Computed values

Mo3TaTi2 [Cmm2] / PET-OMAD-S (machine-learned potential) (remark: without LO-TO splitting) / maximum zone-center phonon frequency (no LO-TO splitting) 241 cm^-1
lithium fluorosulfate [C2/m] / HSE06+D3(BJ) (remark: without LO-TO splitting) / maximum zone-center phonon frequency (no LO-TO splitting) 1370 cm^-1
InSiTe3 [P-31m], +0.8% biaxial strain in the (0001) plane / HSE06+D3 (remark: without LO-TO splitting) / maximum zone-center phonon frequency (no LO-TO splitting) 500 cm^-1
CNNb2W2 [I-4m2] / PBEsol (remark: without LO-TO splitting) / maximum zone-center phonon frequency (no LO-TO splitting) 703 cm^-1
AuNiPb2 [P-3m1] / PBEsol (remark: without LO-TO splitting) / maximum zone-center phonon frequency (no LO-TO splitting) 200 cm^-1
famatinite Cu3SbS4 [I-42m], +2% uniaxial strain along [100] / AM05 (remark: without LO-TO splitting) / maximum zone-center phonon frequency (no LO-TO splitting) 305 cm^-1 [observed: Cu3SbS4 (I-42m): highest zone-centre phonon = 344 cm⁻¹ (film, Raman)]
As6B2GaIn3 [P3m1] / PBEsol (remark: without LO-TO splitting) / maximum zone-center phonon frequency (no LO-TO splitting) 634 cm^-1
LiZnGe [F-43m] / PBEsol (remark: without LO-TO splitting) / maximum zone-center phonon frequency (no LO-TO splitting) 450 cm^-1
FLaO3Se [P-1], -1.5% uniaxial strain along [001] / r²SCAN (remark: without LO-TO splitting) / maximum zone-center phonon frequency (no LO-TO splitting) 853 cm^-1
Cu2K3RbSb2 [Pm] / MACE-MPA-0 (machine-learned potential) (remark: without LO-TO splitting) / maximum zone-center phonon frequency (no LO-TO splitting) 238 cm^-1
Hf2Sb3Sn [P-4m2], +0.75% biaxial strain in the (100) plane / PBEsol (remark: without LO-TO splitting) / maximum zone-center phonon frequency (no LO-TO splitting) 203 cm^-1
Al5N4P [I-4m2] / r²SCAN (remark: without LO-TO splitting) / maximum zone-center phonon frequency (no LO-TO splitting) 770 cm^-1
cobalt monosilicide [Pnma], +2.4% biaxial strain in the (001) plane / GFN1-xTB (tight binding) (remark: doubtful: it relaxed to a cell whose proportions differ from the given one's by over 8%; without LO-TO splitting) / maximum zone-center phonon frequency (no LO-TO splitting) 401 cm^-1 [observed: unstrained CoSi (B20 cubic, P213): highest zone-centre phonon = 423.4 cm⁻¹ (single crystal, 40 K, inelastic neutron scattering)]
InGa3P3Sb [P3m1] / AM05 (remark: without LO-TO splitting) / maximum zone-center phonon frequency (no LO-TO splitting) 360 cm^-1
CrGe2 [I4/mmm] / LDA (remark: without LO-TO splitting) / maximum zone-center phonon frequency (no LO-TO splitting) 283 cm^-1
Ag6AlGa3La2 [P-6m2], on the lattice of Sr2Ag6AlGa3 / r²SCAN (remark: without LO-TO splitting) / maximum zone-center phonon frequency (no LO-TO splitting) 262 cm^-1
strontium zincate [Cmcm] / rigid-ion Morse (force field) (remark: without LO-TO splitting) / maximum zone-center phonon frequency (no LO-TO splitting) 750 cm^-1
C3GeSnV3 [Amm2] / HSE06 (remark: without LO-TO splitting) / maximum zone-center phonon frequency (no LO-TO splitting) 705 cm^-1
laitakarite (Bi4Se3), +2% biaxial strain in the (0001) plane / SevenNet-0+D3(BJ) (machine-learned potential) (remark: without LO-TO splitting) / maximum zone-center phonon frequency (no LO-TO splitting) 146 cm^-1
Os2SnTi [Fm-3m], on the lattice of TiOs2Ge / PBEsol (remark: without LO-TO splitting) / maximum zone-center phonon frequency (no LO-TO splitting) 271 cm^-1
L12 PbPt3 [Pm-3m] / PBEsol (remark: without LO-TO splitting) / maximum zone-center phonon frequency (no LO-TO splitting) 157 cm^-1
RbMg4Bi3 [P4/mmm] / PBEsol (remark: without LO-TO splitting) / maximum zone-center phonon frequency (no LO-TO splitting) 256 cm^-1
Ag2AlY3 [P4/mmm] / SevenNet-l3i5 (machine-learned potential) (remark: without LO-TO splitting) / maximum zone-center phonon frequency (no LO-TO splitting) 236 cm^-1
Cu3Mo2Ni [P-6m2] / PBEsol (remark: without LO-TO splitting) / maximum zone-center phonon frequency (no LO-TO splitting) 273 cm^-1